DFT results

Calculations on tetragonal intermetallic ZrInGa2 (space group I-4m2) with WC yield a V/N of 18.5 Å^3/atom.
Calculations on 211 MAX phase V$_{2}$AlC (-1.5% biaxial strain in the (10-10) plane) with vdW-DF-cx yield a V/N of 11.5 Å^3/atom.
Calculations on γ-CsSnBr$_{3}$ with Hartree-Fock yield a V/N of 45.0 Å^3/atom.
Calculations on tetragonal Mo$_{5}$Nb$_{3}$ (space group #123) with DFT (PBEsol) yield a V/N of 16.1 Å^3/atom.
Calculations on LaIn2BiTe4 (space group P2/m) (+2.4% biaxial strain in the (001) plane) with DFT-LDA yield a V/N of 33.7 Å^3/atom.
With MACE-MPA-0 (machine-learned potential), we obtain for rhombohedral Sc$_{2}$SeO (space group #166) a V/N of 15.4 Å^3/atom.
With DFT (PBEsol), we obtain for tetragonal HfZn$_{2}$Sb (space group #119) a V/N of 17.8 Å^3/atom.
Calculations on orthorhombic Cu$_{2}$SbTe (space group #38) with DFT (PBEsol) yield a V/N of 20.3 Å^3/atom.
With r2SCAN meta-GGA, we obtain for rhombohedral In$_{4}$PAsSb$_{2}$ (space group #160) a V/N of 31.1 Å^3/atom.
Calculations on rhombohedral Hf$_{2}$PS$_{2}$ (space group #166) with rVV10 yield a V/N of 20.9 Å^3/atom.
Calculations on CsMg4P3 (space group P4/mmm) with r2SCAN meta-GGA yield a V/N of 25.2 Å^3/atom.
With HSE06 hybrid DFT, we obtain for tetragonal HfSc$_{3}$Ga$_{4}$Sb$_{4}$ (space group #107) a V/N of 22.0 Å^3/atom.
With DFT (PBEsol), we obtain for MgCd2Se3 (space group Cmc21) a V/N of 27.4 Å^3/atom.
With HSE12, we obtain for monoclinic TiNbTa$_{4}$C$_{6}$ (space group #12) a V/N of 10.8 Å^3/atom.
With r2SCAN meta-GGA, we obtain for tetragonal InGe$_{2}$Sb (space group #122) a V/N of 29.1 Å^3/atom.
Calculations on CuAu-I-type MnPd with HSE06 hybrid DFT yield a V/N of 15.5 Å^3/atom. In the lab, it shows a volume of 14.84 Å³/atom (diffraction).
With r2SCAN+SOC, we obtain for tetragonal CsIF (space group #139) a V/N of 34.5 Å^3/atom.
Calculations on tetragonal Sc$_{4}$AgAl$_{3}$ (space group #139) with DFT (PBEsol) yield a V/N of 19.1 Å^3/atom.
Calculations on Cd3Hg2STe4 (space group R3m) with r2SCANh+SOC yield a V/N of 32.9 Å^3/atom.
With DFT (PBEsol), we obtain for trigonal Pt$_{9}$MgAl$_{2}$ (space group #164) a V/N of 14.7 Å^3/atom.
Calculations on trigonal Ca$_{3}$N$_{2}$ (space group #164) (+2.4% biaxial strain in the (10-10) plane) with SOGGA yield a V/N of 17.2 Å^3/atom.
Calculations on monoclinic In$_{2}$Ge$_{2}$O$_{7}$ (+1.5% biaxial strain in the (001) plane) with r2SCAN+D3(BJ) yield a V/N of 13.1 Å^3/atom. As measured, unstrained In2Ge2O7 (C2/m) has a volume of 12.54 Å³/atom (diffraction).
Calculations on monoclinic Na$_{3}$Li$_{2}$InO$_{4}$ (space group #5) with r2SCAN meta-GGA yield a V/N of 14.0 Å^3/atom.
Calculations on tetragonal Zn$_{2}$GaPN$_{4}$ (space group #82) (+1% biaxial strain in the (001) plane) with PBEsol+U yield a V/N of 10.2 Å^3/atom.